Relaxed structures from a DFT study of Na on As's site in As2Te3 (C2/m)

They can include metastable forms and reference structures, such as a clean host or a free molecule. Learned potentials proposed many of the starting structures, and made any amorphous part.

A periodic cell (As19NaTe30), relaxed in r2SCAN+rVV10:
50
Lattice="-0.8559 0 9.9521 7.3066 -10.0542 0.0239 7.3066 10.0542 0.0239" pbc="T T T"
Te 12.711 0.003 0.269
Te 5.362 -5.989 0.353
Te 5.272 -1.997 0.411
Te 5.272 2.002 0.403
Te 5.36 5.991 0.35
As 2.601 -2.058 1.331
As 10.264 0.002 1.287
As 2.607 2.059 1.327
As 10.171 -4.062 1.526
As 10.17 4.064 1.529
Te 7.337 -8.023 2.72
Te 7.332 8.028 2.719
Te 7.501 -3.919 2.838
Te 7.495 3.917 2.831
Te 7.72 -0.002 2.967
Te 5.019 0.008 3.345
Te 3.514 -3.952 3.365
Te 11.092 -2.072 3.353
Te 11.087 2.071 3.355
Te 3.522 3.953 3.357
As 8.292 -6.074 4.177
As 8.281 6.071 4.174
As 8.713 -2.172 4.497
As 8.706 2.165 4.489
Na 1.022 0.002 4.854
As 5.27 -6.009 5.734
As 5.407 -1.921 5.715
As 12.393 0.005 5.699
As 5.408 1.91 5.709
As 5.268 6.01 5.732
Te 2.899 -1.981 6.437
Te 2.903 1.979 6.433
Te 10.04 -4.094 6.567
Te 9.958 0.004 6.605
Te 10.043 4.094 6.571
Te 6.207 8.073 7.146
Te 6.21 -8.066 7.153
Te 6.299 -4.092 7.301
Te 6.394 -0.004 7.323
Te 6.297 4.095 7.298
As 3.645 -3.982 8.609
As 10.796 -2.107 8.551
As 3.561 -0.004 8.562
As 10.796 2.111 8.55
As 3.647 3.981 8.601
Te 0.984 -0.005 9.451
Te 8.336 -6.094 9.623
Te 8.321 -2.046 9.633
Te 8.32 2.05 9.631
Te 8.334 6.093 9.625
